DFT results

Ni2GaGe (nickel gallium germanide) in P21 | DFT (r2SCAN) | volume: 12.4 Å³ per atom
CaHN in Pnma | DFT (r2SCAN) | volume: 12.3 Å³ per atom
V2RhPd intermetallic in P4/mmm | DFT (r2SCAN) | volume: 13.8 Å³ per atom
PuTa4O12 in I4/mmm | DFT (r2SCAN) | volume: 13.7 Å³ per atom
Ru2FeSn intermetallic in Fm-3m | DFT (r2SCAN) | volume: 14.8 Å³ per atom [measured: volume = 14.91 Å³/atom (diffraction)]
FeZn3 intermetallic in P63/mmc | DFT (r2SCAN) | volume: 13.1 Å³ per atom
Ca4RuAg intermetallic in C2/c | DFT (r2SCAN) | volume: 29.2 Å³ per atom
NpHTeI in R3m | r2SCAN+rVV10 | volume: 26.3 Å³ per atom
SrPd4Sn6 in I-42m | DFT (r2SCAN) | volume: 22.9 Å³ per atom
La8P3S5 in R-3m | r2SCAN+rVV10 | volume: 26.1 Å³ per atom
Ca3NiPt8 intermetallic in R-3m | DFT (r2SCAN) | volume: 17.9 Å³ per atom
Ta8Al7 intermetallic in P42/mnm | DFT (r2SCAN) | volume: 16.9 Å³ per atom
Ra2La4CuPtO10 in Cmmm | DFT (r2SCAN) | volume: 15.8 Å³ per atom
Li2BaU2S7 (lithium barium uranium sulfide) in I4/mmm | DFT (r2SCAN) | volume: 24.1 Å³ per atom
BaEu2I6 in P-31m | r2SCAN+rVV10 | volume: 47.5 Å³ per atom
Ag3ClSe3Te in R3m | r2SCAN+rVV10 | volume: 27.4 Å³ per atom